* trigonal LiSbS₂ [P-3m1]: DFT (PBEsol) (remark: doubtful) mean electronic relative permittivity 11.84, long-wavelength refractive index (mean over directions) 3.441
* cubic AlN [Fm-3m]: DFT-LDA mean electronic relative permittivity 5.048; vs expt.: AlN (P63mc): electronic permittivity = 4.6
* trigonal InAlPAs [P3m1], under biaxial strain of -1% in the (0001) plane: DFT (PBEsol) (remark: doubtful) mean electronic relative permittivity 10.07
* orthorhombic B₃Sb₂As [Imm2], under biaxial strain of -1.5% in the (001) plane: DFT (PBEsol) (remark: doubtful) mean electronic relative permittivity 10.94, long-wavelength refractive index (mean over directions) 3.307
* tetragonal Al₄PAs₂Sb [I-42m]: DFT (PBEsol) (remark: doubtful) mean electronic relative permittivity 10.08, long-wavelength refractive index (mean over directions) 3.175
* WSeTe [P-6m2]: r2SCAN+D3(BJ) (remark: doubtful) mean electronic relative permittivity 13.65, long-wavelength refractive index (mean over directions) 3.695
* Rb2BrI [P4/mmm], on the lattice of Cs2BrI: DFT (PBE) mean electronic relative permittivity 2.800
* NaCl-type KBr: DFT (PBEsol) mean electronic relative permittivity 2.614, long-wavelength refractive index (mean over directions) 1.617, birefringence (extraordinary less ordinary index) 0.000; vs expt.: electronic permittivity = 2.3, refractive index = 1.56 (at 587.6 nm, 295 K)